Computed values

At the DFT (PBEsol) level, Nb2CSi in #166 shows a formation energy of -0.5 eV/atom.

At the DFT (LDA) level, Nb3W2Mo2 in Fmm2 (+0.75% biaxial strain in the (001) plane) shows a density of states within about 0.2 eV of the Fermi level of 0.668 states/eV per atom.

As measured, Ca3GeO (Pm-3m) has a volume of 21.14 Å³/atom (diffraction). At the DFT (PBEsol) level, cubic antiperovskite Ca3GeO shows a volume of 20 Å³/atom.

According to DFT (r2SCAN), Mn2Ni2OF6 in #227 has a largest spin moment on one atom of 4.610 μB.

At the rVV10 level, Ta2Si4C5 in #166 (external pressure of 1.5 GPa) shows a change in volume of -0.890 %.

At the DFT (PBEsol) level, Ga2NP in R3m shows a volume of 16 Å³/atom.

At the rigid-ion Morse (force field) level, cubic BaZrO3 in #221 ((110) biaxial strain, ε_∥ = +2%, ε_⊥ = 0) shows an energy relative to the unstrained cell of 14.73 meV/atom and a mean in-plane stress, positive in tension of 7.571 GPa.

According to DFT (r2SCAN), Nb5CN4 in R-3m has a volume of 11 Å³/atom.

At the SevenNet-l3i5 (machine-learned potential) level, Si2GeSn in #25 shows a volume of 24 Å³/atom.

At the rSCAN level, BaReO3 in #194 shows a density of states within about 0.2 eV of the Fermi level of 0.468 states/eV per atom.

According to PET-MAD-S 1.6 (machine-learned potential), InGaAl2Sb4 in #8 has a lowest optical phonon at the zone centre (negative if imaginary) of 39.27 cm⁻¹.

In experiments on YAlO3 (Pnma), the formation enthalpy is -1813.4 kJ/mol (perovskite, 298 K). At the LAK level, YAP (YAlO3) (remark: doubtful: it includes the strain energy of another functional's geometry) shows a formation energy of -3.7 eV/atom.

At the HSE06@PBE level, a freestanding sheet of Al2TeSe shows a calculated smallest direct gap of 2.663 eV.

Measurements on Si3N4 (cubic spinel, Fd-3m) at ambient pressure find a band gap of 4.8 eV (powder, soft X-ray absorption and emission spectroscopy). According to HSE06@PBE, willemite-II Si3N4 in #220 (external pressure of 15 GPa) has a calculated smallest direct gap of 5.859 eV.

At the DFT (PBE) level, TiNbV2N4 in #156 shows a calculated band gap of 0.0 eV.

At the DFT (PBEsol) level, Ga2BP3 in Imm2 shows a calculated smallest direct gap of 1.035 eV.

According to HSE06@PBE, AlBNP in #187 (under +3% shear between [1-100] and [11-20]) has a calculated smallest direct gap of 1.640 eV.

At the DFT (PBE) level, BiTiAl2O6 in R3 shows a volume of 11 Å³/atom.

According to PET-MAD-S 1.6 (machine-learned potential), Ge2SbAlTe5 in P3m1 (P3m1 order with 30% unlike pairs) (remark: doubtful: it includes the strain energy of another functional's geometry) has an energy relative to the P3m1 order with 20% unlike pairs of 0.702 meV/atom.

At the DFT (PBE) level, HfZrS4 in #59 shows a formation energy of -1.3 eV/atom.

At the DFT (PBEsol) level, TiPtSi2 in #47 (ε_[010] = -2.4%, uniaxial) shows a volume of 14 Å³/atom.

At the PET-OMat-S (machine-learned potential) level, TiVW2N2 in #21 shows a formation energy of -0.6 eV/atom.

According to PET-OMat-S+D3(BJ) (machine-learned potential), ZnGaAlSe4 in #82 (remark: without LO-TO splitting) has a highest zone-center phonon frequency of 372 cm-1.

According to DFT (PBE), Al4N3P in Pm has a hole mass (harmonic mean over directions) of 0.401 m_e, a shear modulus (Hill average) of 83.21 GPa and a Young's modulus (Hill average) of 210.0 GPa.